{"formula": "trigonal nickel diselenide (NiSe2)", "sg": "P-3m1, No. 164", "xc": "r2SCAN+D3(BJ)", "volume [Å^3/atom]": 17.9, "experimental value": "NiSe2 (Pa-3): volume = 17.67 Å³/atom (diffraction)"}
{"formula": "tetragonal hafnium iridium antimonide HfIrSb", "sg": "P-42m, No. 111", "xc": "PET-OMat-S (machine-learned potential)", "volume [Å^3/atom]": 21.7}
{"formula": "orthorhombic tungsten mercury thallium fluoride WHg2TlF6", "sg": "Immm, No. 71", "xc": "PET-MAD-S 1.6 (machine-learned potential)", "volume [Å^3/atom]": 22.3}
{"formula": "tetragonal ordered Cs0.5Rb0.5NaSe", "sg": "P4mm, No. 99", "xc": "DFT-PBEsol", "volume [Å^3/atom]": 31.6}
{"formula": "rhombohedral magnesium orthovanadate (Mg3V2O8)", "sg": "R-3m, No. 166", "xc": "HISS", "volume [Å^3/atom]": 10.8}
{"formula": "ScAsO4", "sg": "Cmcm", "xc": "DFT (r2SCAN)", "volume [Å^3/atom]": 12.8}
{"formula": "tetragonal ordered ZnSi0.5Ge0.5P2", "sg": "I-4, No. 82", "xc": "MACE-MPA-0 (machine-learned potential)", "volume [Å^3/atom]": 20.0}
{"formula": "tetragonal ordered SnAs0.8P0.2", "sg": "I4/mmm, No. 139", "xc": "PET-MAD-S 1.6 (machine-learned potential)", "volume [Å^3/atom]": 23.4}
{"formula": "monoclinic Ta-Ag-Pt compound TaAg2Pt2", "sg": "Cm, No. 8", "xc": "r2SCAN+SOC", "volume [Å^3/atom]": 16.2}
{"formula": "tetragonal Ag-Cu compound Ag3Cu2", "sg": "P4/mmm, No. 123", "xc": "PET-OMat-S (machine-learned potential)", "volume [Å^3/atom]": 15.4}
{"formula": "orthorhombic ordered ZrNCl0.5I0.5", "sg": "Pmm2, No. 25", "xc": "MACE-MPA-0+D3(BJ) (machine-learned potential)", "volume [Å^3/atom]": 22.3}
{"formula": "Au2Ag", "sg": "Cmcm", "xc": "DFT (r2SCAN)", "volume [Å^3/atom]": 17.4}